First-principles data

crystal  space group  case  measured  theory  calculated direct band gap [eV]
MgPb4S4Se  Imm2  (100) facet, 8.1 Å thin film  -  mBEEF  1.788
Ra2ZrO4  I4/mmm  (001) facet, 13.8 Å thin film  -  HISS  4.300
SrZn2P2  I4/mmm  -  SrZn2P2 (P-3m1): smallest direct gap = 1.89 eV (powder, diffuse reflectance)  PBEsol+U  0.700
ordered CdS0.4Se0.6  R3m  (11-20) facet, 6.3 Å thin film  -  DFT-HSE06  2.452
K2TlBr3  Immm  (001) surface, 13.9 Å film  -  DFT-HSE06  4.492
In2Al3P3As2  Cm  (010) surface, 4.0 Å film  -  DFT-r2SCAN  2.397
Cs2PoI6  Fm-3m  (111) facet, 13.5 Å thin film  -  DFT-r2SCAN  1.995
MgSnGe2O6  R3  free-standing 2D crystal, 3-layer slab  -  vdW-DF2  2.592